GW (G₀W₀@PBE) gives NaLa2TlTe4 (P2/m) a calculated electronic band gap of 1.64 eV.
TASK predicts that InGaAlPAs2 (Cm) has a calculated electronic band gap of 2.17 eV.
HSE06 predicts that spinel ZnGa2O4 (Fd-3m) (at 3 GPa) has a calculated electronic band gap of 4.47 eV.
HSE06 predicts that In4SnO8 (C2/m) (-1.6% uniaxial strain along [001]) has a calculated electronic band gap of 2.74 eV.
HSE06 predicts that Sn6S3Te2Se (Cm) has a calculated electronic band gap of 0.41 eV.
HSE06 gives tetragonal KN3 (I4/mcm) (-2% uniaxial strain along [100]) a calculated electronic band gap of 5.54 eV.
HSE06 gives Mg5S4Te (I-4m2) ((001) plane strained biaxially by +1.5%) a calculated electronic band gap of 2.66 eV.
HSE06+D3(BJ) predicts that AgAuCl4 (C2/c) has a calculated electronic band gap of 1.95 eV.
DD-PBE0 predicts that RbScTe2 (P63/mmc) (+1.6% biaxial strain in the (0001) plane) has a calculated electronic band gap of 1.84 eV.
r2SCAN predicts that ZrPtNiZn (I-4m2) has a calculated electronic band gap of 0.00 eV.
PBE0 predicts that GaIn4As3P2 (R3m) (external pressure of 1 GPa) has a calculated electronic band gap of 1.21 eV.
r2SCAN+D3(BJ)-ATM gives rhombohedral lanthanum aluminum oxide a calculated electronic band gap of 4.38 eV. In experiments on it, the band gap is 5.6 eV (perovskite).
HSE06 predicts that zinc diphosphide (P63/mmc) (constrained to the HgP2 lattice) (remark: doubtful: it relaxed to a cell whose proportions differ from the given one's by over 8%) has a calculated electronic band gap of 0.00 eV. Experimentally, unstrained ZnP2 (black modification (type 2)) has a band gap of 1.6 eV (single crystal, 2 K, from C exciton series, E parallel to c).
sX-LDA gives GaAl3N4 (P-4m2) a calculated electronic band gap of 4.21 eV. In the lab, Al0.75Ga0.25N (alloy, wurtzite, P63mc) shows a band gap of 5.25 eV (film, 300 K, deep-UV photoluminescence).
PBEsol+DMFT predicts that LiScRhSb (F-43m) has a calculated electronic band gap of 0.85 eV.
PBEsol gives Au2InAlS2Se2 (C2) a calculated electronic band gap of 1.38 eV.
HSEsol+SOC predicts that PbLa2SnO6 (R3) has a calculated electronic band gap of 3.57 eV.
MVS predicts that K2Li2SeTe (P4mm) has a calculated electronic band gap of 3.75 eV.
optB88-vdW predicts that GaAlBSb3 (C2221) has a calculated electronic band gap of 0.53 eV.
PBEsol predicts that YCu5Sb (P4/mmm) has a calculated electronic band gap of 0.00 eV.
HISS predicts that MgAg2Sn (P4/mmm) has a calculated electronic band gap of 0.00 eV.
HSE06 gives NbRh2Hg (I4/mmm) ((001) plane strained biaxially by +1%) a calculated electronic band gap of 0.00 eV.
HSE06 predicts that TiNiSi4 (P4/mmm) ((100) plane strained biaxially by -0.8%) has a calculated electronic band gap of 0.00 eV.
HSE06 predicts that CaCuF6 (R-3) ((0001) plane strained biaxially by -1.6%) (remark: doubtful: the run may have ended in a false, metastable or unconverged electronic or spin state) has a calculated electronic band gap of 0.00 eV.